Simulation summary

With r2SCAN+rVV10, we obtain for WSeTe [#186] a bulk modulus K of 47 GPa.

With PET-MAD-S 1.6 (machine-learned potential), we obtain for TiWHf$_2$O$_8$ [#12] a bulk modulus K of 222 GPa.

Calculations on PdRuSi$_2$ [#31] with PET-OMat-S (machine-learned potential) yield a bulk modulus K of 185 GPa.

With Stillinger-Weber (force field), we obtain for Cd$_6$SSe$_5$ [#156] a bulk modulus K of 55 GPa.

With PET-OMat-S (machine-learned potential), we obtain for Ga$_3$Al$_4$Sb$_5$As$_2$ [#160] a bulk modulus K of 50 GPa.

With PET-OMAD-S (machine-learned potential), we obtain for CuTi [#166] a bulk modulus K of 115 GPa.

In the lab, unstrained GaAs (zincblende, F-43m) shows a bulk modulus of 75.5 GPa (300 K). Calculations on GaAs [#186] (on the lattice of InAs) with LDA yield a bulk modulus K of 21 GPa.

Calculations on Nb$_3$SrO$_6$ [#160] with MACE-MPA-0 (machine-learned potential) yield a bulk modulus K of 146 GPa.

As measured, GaN (P63mc) has a bulk modulus of 210 GPa (wurtzite, 300 K, adiabatic, from the measured elastic constants). With PW91, we obtain for alpha-GaN a bulk modulus K of 185 GPa.

Calculations on ordered PbS$_{0.25}$Se$_{0.25}$Te$_{0.5}$ [#12] with SevenNet-0 (machine-learned potential) yield a bulk modulus K of 41 GPa.

With PBE, we obtain for MnP-type PtSi a bulk modulus K of 173 GPa.

As measured, BaCl2 (Pnma) has a bulk modulus of 47.2 GPa. Calculations on cubic BaCl$_2$ with SevenNet-0 (machine-learned potential) yield a bulk modulus K of 27 GPa.

Calculations on Al$_2$Co [#139] with r2SCAN yield a bulk modulus K of 158 GPa.

With PET-OMat-S (machine-learned potential), we obtain for Cd$_2$Rb$_5$As$_3$ [#139] a bulk modulus K of 18 GPa.

In the lab, InP (F-43m) shows a bulk modulus of 71 GPa (from measured elastic constants). Calculations on cubic InP [#216] with PBE yield a bulk modulus K of 59 GPa.

With SevenNet-l3i5 (machine-learned potential), we obtain for NbHfPb$_2$O$_6$ [#160] a bulk modulus K of 131 GPa.

With r2SCAN, we obtain for Cu2S [Pn-3m] a bulk modulus K of 72 GPa.

With MACE-MPA-0 (machine-learned potential), we obtain for SnPtAlLi [#216] a bulk modulus K of 87 GPa.

Calculations on ordered InP$_{0.5}$As$_{0.5}$ [#156] with r2SCAN yield a bulk modulus K of 64 GPa.

With PBE, we obtain for wurtzite-stannite Cu$_2$MgSiS$_4$ a bulk modulus K of 73 GPa.

Calculations on GaPO$_4$ [#82] with PBE yield a bulk modulus K of 26 GPa.

With r2SCAN, we obtain for NbHfN$_2$ [#123] a bulk modulus K of 303 GPa.

Calculations on ZnCd$_2$Mg$_3$Se$_6$ [#1] (P1 order with 60% unlike pairs) with SevenNet-0+D3(BJ) (machine-learned potential) yield a bulk modulus K of 50 GPa.

Calculations on YSc$_2$N$_3$ [#139] with SevenNet-l3i5 (machine-learned potential) yield a bulk modulus K of 172 GPa.